Computed values

Q: What does LDA give for tetragonal MgZrZn (space group P4/nmm, #129)?
A: The N(E) within ~0.2 eV of E_F is 0.545 states/eV per atom.

Task: estimate the MACE-MPA-0 (machine-learned potential) result for cubic Y3GaN (space group Pm-3m, #221).
Answer: minimum optical phonon frequency ω_min at the Γ point (imaginary modes negative) 115.4 cm-1

Task: estimate the AM05 result for Al4SiC4 (space group P63mc) (+1% uniaxial strain along [1-100]).
Answer: strain-induced change in total energy 1.081 meV/atom and applied uniaxial stress (σ > 0 for tension) 3.122 GPa

When AuSn (P63/mmc) is measured, the volume is 22.35 Å³/atom (diffraction).
Q: What does PET-OMAD-S (machine-learned potential) give for cubic AuSn (space group Fm-3m, #225)?
A: The atomic volume is 22.7 Å³/atom.

Task: estimate the r2SCAN result for tetragonal Cu4TiTe4 (space group I-42m, #121) (remark: without LO-TO splitting).
Answer: highest-frequency Γ mode without LO–TO splitting 281 cm-1

Task: estimate the HSE06 result for monoclinic In2Al5N4As3 (space group Cm, #8).
Answer: enthalpy of formation -0.55 eV/atom

In the lab, MgCl2 (R-3m) shows a volume of 21.88 Å³/atom (diffraction).
Task: estimate the SevenNet-l3i5+D3(BJ) (machine-learned potential) result for chloromagnesite (MgCl2).
Answer: atomic volume 22.0 Å³/atom

Q: What does PET-MAD-S 1.6+D3(BJ) (machine-learned potential) give for BSe (space group R-3m) (-0.8% biaxial strain in the (0001) plane)?
A: The strain-induced change in total energy is 1.751 meV/atom and the average of the two in-plane principal stresses (tension taken as positive) is -2.208 GPa.

Q: What does PBEsol give for tetragonal Al2NP (space group P-4m2, #115) (under uniaxial strain of -0.8% in the [100] direction) (remark: doubtful)?
A: The electron-phonon coupling strength λ is 0.174 and the average distance an electron travels between collisions at 300 K is 22.94 nm.

Q: What does r2SCAN give for Zr3RuPd2Al3 (space group P-62m)?
A: The enthalpy of formation is -0.75 eV/atom.

Q: What does PET-OMat-S (machine-learned potential) give for tetragonal HgSnAs2 (space group I-42d, #122)?
A: The atomic volume is 29.9 Å³/atom.

Q: What does r²SCANh give for tetragonal PbTiO3 (space group P4mm) (+1.5% biaxial strain in the (110) plane)?
A: The calculated min. direct gap is 3.875 eV.

Task: estimate the r2SCAN result for tetragonal ordered Au2AgZn0.5Cd0.5 (space group I4/mmm, #139) (under uniaxial strain of +1% in the [110] direction).
Answer: N(E) within ~0.2 eV of E_F 0.274 states/eV per atom, strain-induced change in total energy 0.089 meV/atom and applied uniaxial stress (σ > 0 for tension) 0.148 GPa

Task: estimate the PBEsol result for trigonal SrMg2H6 (space group P-31m, #162) (ε_biax = -2.25% in the (11-20) plane).
Answer: calculated energy gap 2.65 eV

Q: What does B1WC give for trigonal Ga4B2As3Sb3 (space group P3m1, #156) (ε_biax = +0.5% in the (0001) plane)?
A: The atomic volume is 22.2 Å³/atom.

Q: What does PBEsol give for cubic NbRu2Cu (space group Fm-3m, #225) (remark: without LO-TO splitting)?
A: The highest-frequency Γ mode without LO–TO splitting is 199 cm-1.

As measured, ScF3 (Pm-3m) has a volume of 16.15 Å³/atom (300 K, diffraction).
Q: What does rev-vdW-DF2 give for trigonal ScF3 (space group P-3m1, #164)?
A: The atomic volume is 12.1 Å³/atom.

Q: What does r2SCAN give for tetragonal BaLaCuO4 (space group I4mm, #107) (ε_biax = +1% in the (001) plane)?
A: The minimum optical phonon frequency ω_min at the Γ point (imaginary modes negative) is 94.54 cm-1.

Q: What does LDA give for Zn3Al3SbAs2Se3 (space group Cm)?
A: The atomic volume is 23.0 Å³/atom.

Task: estimate the r²SCAN+D3(BJ) result for monoclinic Au2P2Se3O (space group Cm, #8).
Answer: atomic volume 21.8 Å³/atom

Q: What does r2SCAN give for orthorhombic Cs3AgF4 (space group Immm, #71)?
A: The enthalpy of formation is -2.42 eV/atom.

Q: What does WC give for hexagonal KCaYF6 (space group P-6, #174)?
A: The enthalpy of formation is -3.78 eV/atom.

Q: What does HSEsol give for α-GeTe?
A: The calculated min. direct gap is 1.078 eV.

Task: estimate the HISS result for monoclinic SrZnSeO5 (space group C2/c, #15).
Answer: atomic volume 12.0 Å³/atom

Q: What does PBEsol give for TiSiC2 (space group P-4m2) (+1% uniaxial strain along [001]) (remark: without LO-TO splitting)?
A: The highest-frequency Γ mode without LO–TO splitting is 810 cm-1.

Task: estimate the PBEsol result for trigonal BaMgS2O8 (space group P-3m1, #164).
Answer: elastic constant C33 87.25 GPa, elastic constant C44 38.01 GPa, Poisson's ratio (Hill) 0.266, longitudinal sound speed in the polycrystalline material 5.830 km s⁻¹, v_t (polycrystal) 3.293 km s⁻¹ and θ_D from the mean sound velocity 452.6 K

Task: estimate the PET-OMat-S (machine-learned potential) result for HfGaSi (space group Imma).
Answer: shear modulus (VRH average) 20.98 GPa, VRH Young's modulus 59.26 GPa, Poisson's ratio (Hill) 0.412, longitudinal sound speed in the polycrystalline material 3.861 km s⁻¹, v_t (polycrystal) 1.494 km s⁻¹ and θ_D from the mean sound velocity 199.1 K

Q: What does PBEsol give for monoclinic AgGaSeTe (space group Cc, #9) (at 6 GPa)?
A: The atomic volume is 24.6 Å³/atom.

Task: estimate the LDA result for rhombohedral SrBi2O4 (space group R-3m, #166) (remark: without LO-TO splitting).
Answer: highest-frequency Γ mode without LO–TO splitting 668 cm-1

Q: What does PET-OMAD-S (machine-learned potential) give for orthorhombic TiVRu2N2 (space group Imm2, #44)?
A: The enthalpy of formation is -0.60 eV/atom.

Task: estimate the r2SCAN result for cubic Ba2AlTaO6 (space group Fm-3m, #225).
Answer: θ_D from the mean sound velocity 528.7 K

Task: estimate the PBEsol result for rhombohedral ScZnPO (space group R-3m, #166).
Answer: minimum optical phonon frequency ω_min at the Γ point (imaginary modes negative) 100.0 cm-1